formula, space group, theory, result, measured
monoclinic Tl₃Bi₂NpS₆, C2/m, r²SCAN+rVV10, hole mass (along b) 8.6 m_e; hole mass (at 13° from [101]) 20 m_e; hole mass (at 17° from [10−1]) 33 m_e, -
RhSiTe, P21/c, r²SCAN shifted to the HSE06 gap, refractive index at long wavelengths 4.33; electronic permittivity 18.7; refractive index at 589 nm 4.74; birefringence at long wavelengths 0.545; birefringence at 589 nm 0.623; onset of direct absorption at 1 per μm 1.21 eV, -
hexagonal AuTaS₂, P6̄m2, r²SCAN, colour CIELAB (L*) 72; colour CIELAB (a*) -7; colour CIELAB (b*) 16; colour CIELAB (C*) 18, -
trigonal KLiSnF₆, P3̄1c, r²SCAN, hole mass (in the ab plane) 50 m_e, -
monoclinic SeOCl₂, P2₁/c, r²SCAN+rVV10, formation energy -0.61 eV/atom, -
α-Mg₂C₃, -, HSE, calculated least direct gap 3.52 eV; calculated band gap with spin-orbit coupling 2.42 eV, -
tetragonal CaScAu₄, P4/mmm, r²SCAN, nearest neighbours (Au–Au) 2.83 Å; nearest neighbours (Sc–Au) 2.91 Å; nearest neighbours (Ca–Au) 3.01 Å, -
AgMgZnF6, C2/c, r²SCAN, hole mass (at 15° from [10−1]) 3.1 m_e; hole mass (along b) 4.0 m_e; hole mass (at 17° from [101]) 5.4 m_e, -
TaOIBrCl, C2/m, r²SCAN+rVV10, hole mass (along b) 0.81 m_e; hole mass (at 17° from the normal to the bc plane) 3.3 m_e; hole mass (at 17° from c) 12 m_e, -
orthorhombic LiCa₂PaS₅, Cmc2₁, r²SCAN+rVV10, formation energy -1.98 eV/atom, -
monoclinic Tm₂Te₄O₁₁, C2/c, r²SCAN, volume 14.1 Å³/atom, volume = 14.14 Å³/atom (diffraction)
rhombohedral LaIrSi₂, R3̄m, r²SCAN, nearest neighbours (Ir–Si) 2.45 Å; nearest neighbours (La–Si) 3.11 Å, -
monoclinic HgAl₂Cl₈, C2/c, r²SCAN+rVV10, hole mass (at 18° from a) 4.6 m_e; hole mass (along b) 5.5 m_e; hole mass (at 18° from the normal to the ab plane) 7.9 m_e, -
Ti2TaGe2, P4/mbm, r²SCAN, permittivity at 633 nm (ε1) 3.9; permittivity at 633 nm (ε2) 18, -
orthorhombic La₅MgZn₆, Immm, r²SCAN, magnetisation 0.024 T; spin polarisation at Fermi level 4 %, -
rhombohedral LiAgMn₂Br₆, R3, HSE, calculated band gap 4.08 eV, -